First-principles data

According to r²SCAN, AuPSr [P-6m2] has a volume per atom of 23.2 Å³/atom.
At the r²SCAN level, In6S7 [P2_1/m] (under biaxial strain of -0.75% in the (001) plane) shows an a-axis lattice constant of 9.100 Å, a lattice parameter b of 3.880 Å, a cell parameter along the c axis of 17.49 Å, a density of 5.017 g cm⁻³, an average distance from each atom to its closest neighbor of 2.607 Å and a minimum distance from In to its nearest neighbors of 2.538 Å. As measured, In6S7 (P21/m) has a = 9.09, b = 3.887 Å (crystal structure determination, on the paper's own axes).
According to HSE06, CaGe2O8Pb3 [C2] (-1% [010] uniaxial strain) has a volume per atom of 15.4 Å³/atom.
At the r2SCAN+D3(BJ) level, ScSi2 [Cmcm] shows a density of states within about 0.2 eV of the Fermi energy of 0.345 states/eV per atom.
At the PBEsol+SOC level, CoNi5Pt4 [P4/mmm] shows a density of states within about 0.2 eV of the Fermi energy of 1.489 states/eV per atom, a largest atomic spin magnetic moment of 1.802 Bohr magnetons and a max. abs. orbital moment on a single atom of 0.074 Bohr magnetons.
At the PBEsol level, Pb4TaNbO9 [P3c1] shows a calculated minimum vertical band gap of 2.227 eV.
At the vdW-DF2 level, K3RbCl8F4 [I4/mmm] shows a calculated VBM–CBM gap of 2.52 eV.
At the LDA level, GeIrMnMo [F-43m] (+2% strain along the [001] axis, no transverse cell relaxation) shows a magnetic moment per atom of 0.54 μ_B/atom.